Computed values

Na2CeO3 in C2/c, monoclinic / DFT-r2SCAN / mean atomic volume: 14.2 Å3/atom
Mg5Rh6Sb in Immm, orthorhombic, (100) surface / DFT-r2SCAN / vacuum work function: 4.32 eV
tetragonal PdO in P42/mmc, tetragonal / DFT-r2SCAN / net spin moment: 0.00 μB per atom
ordered K1.5Li1.5P in P3m1, trigonal / DFT-r2SCAN / compression modulus: 16 GPa
LaIn2Bi2 in P63/mmc, hexagonal / r²SCAN+rVV10 / mean atomic volume: 36.4 Å3/atom
La2MoO6 in I-42m, tetragonal / PBE0 / computed smallest direct band-gap energy E_g,dir: 6.06 eV / mass density: 5.25 g cm⁻³ / E_hull (compound itself excluded from the hull): 64 meV/atom [expt.: band gap = 3.65 eV (powder, absorption edge from reflection spectrum)]
Al3BC in P63/mmc, hexagonal / DFT-HSE06 / computed smallest direct band-gap energy E_g,dir: 2.34 eV
hexagonal ZnTe in P63mc, hexagonal / DFT-r2SCAN / mass density: 5.61 g cm⁻³ / E_hull (compound itself excluded from the hull): 6 meV/atom / E_coh: 2.43 eV/atom [expt.: ZnTe (F-43m): cohesive energy = 2.28 eV per atom (heats of formation); ZnTe (zincblende, F-43m): density = 5.639 g/cm³]